Simulation summary

| compound | symmetry | system | functional | remark | calculated bandgap energy [eV] | experimental value |
|---|---|---|---|---|---|---|
| V3Rh2Pt | P4/mmm | (110) surface, 3.8 Å film | HSEsol | - | 0.00 | - |
| IrSb2 | P21/c | (001) surface, 12.2 Å film | HSE06 | - | 0.00 | bulk IrSb2 (P21/c): band gap = 0.98 eV (polycrystal, from high-temperature transport measurements) |
| BaRu2As2 | - | (101) film, about 8 Å thick (on the ordered crystal's own axes), with P for the outermost As | GGA-PBEsol | - | 0.00 | - |
| CrF₆Sr(112̄0) slab | No. 166 | 7.1 Å thick layer | HSE06 | - | 3.21 | - |
| I₆Li₂Se | No. 148 | nanosheet, N = 2 layers | HISS+SOC | - | 2.47 | - |
| Ag₂Ni₃Rh | No. 1 | - | HSE12s | - | 0.00 | - |
| AsLa₂Sb(112̄0) slab | No. 194 | 8.8 Å thick layer | HSE06 | - | 0.44 | - |
| AgLaPb(112̄0) slab | No. 186 | 4.9 Å thick layer | HISS+SOC | - | 0.33 | - |
| OTeZr | No. 36 | - | HSE06+D3(BJ) | - | 0.00 | - |
| AsSU(100) slab | No. 139 | 7.6 Å thick layer | GGA-PBEsol | - | 0.00 | bulk AsSU (P4/nmm): band gap = 0 eV (a metal, no gap) |
| NiRuSc₂(110) slab | No. 123 | 6.7 Å thick layer | r²SCAN | - | 0.00 | - |
| As₂KORbSc₂(100) slab | No. 107 | 4.3 Å thick layer | HSE06 | - | 1.21 | - |
| Mg6S5Se | C2/m | (010) surface, 11.1 Å film | SCAN+rVV10 | - | 2.20 | - |
| IrSi₃Th(100) slab | No. 107 | 4.2 Å thick layer | HSEsol | - | 0.00 | bulk IrSi3Th (tI10, I4mm): band gap = 0 eV (a metal, no gap) |
| GeTe₂(001) slab | No. 15 | 11.5 Å thick layer | AM05 | - | 0.57 | GeTe2 (phase not stated): optical gap = 0.81 eV (film, annealed at 120 °C, partly crystallised, Tauc plot) |
| Ca₃CuN₂O | No. 123 | - | HISS | - | 0.00 | - |
| Cs₅Na₃Te₈ | No. 8 | - | sX-LDA | doubtful: the cells may differ in a second way, such as a distortion that only some of them made, so their differences needn't come from the stated change | 1.17 | - |
| Cd₃Mg₂SeTe₄ | No. 160 | - | HSE12 | - | 1.74 | - |
| GePt₄Y(001) slab | No. 51 | 20.5 Å thick layer | HISS | - | 0.00 | - |
| Ni₄O₅Zn(001) slab | No. 71 | 21.9 Å thick layer | vdW-DF | not the ground state | 0.00 | - |
| Ga2Al3AsSb4 | Cm | - | HSE06 | - | 1.12 | - |
| Sc₅Se₄Si | - | (100)-oriented film, approximately 9 Å thick, {310} in cubic notation, with sulfur replacing the outermost selenium | HSE06 | - | 0.00 | - |
| O₆ReW | No. 38 | nanosheet, N = 2 layers | LDA | - | 0.00 | - |
| Co₃SiTa₂(101̄0) slab | No. 194 | 8.3 Å thick layer | GGA-PBEsol | - | 0.00 | - |
| Co2Ni3 | I4/mmm | (110) surface, 6.9 Å film | HSEsol | - | 0.00 | - |
| AsBaGe | - | (112̄0)-oriented film, ~9 Å thick, outermost As replaced by P | HSE06 | - | 0.00 | - |
| IrPdRu | No. 156 | - | LDA | - | 0.00 | - |
| O₄Sr₅ | No. 87 | - | WC | - | 0.00 | - |
| Hf4VS8Se2 | Cm | - | HISS | - | 1.22 | - |
| GeNaP(112̄0) slab | No. 186 | 3.6 Å thick layer | LDA | - | 0.96 | - |
| Ag₂GaZn₈(001) slab | No. 12 | 6.3 Å thick layer | r2SCAN+rVV10 | - | 0.00 | - |
| Sc3Se | Cmcm | - | LDA | - | 0.00 | - |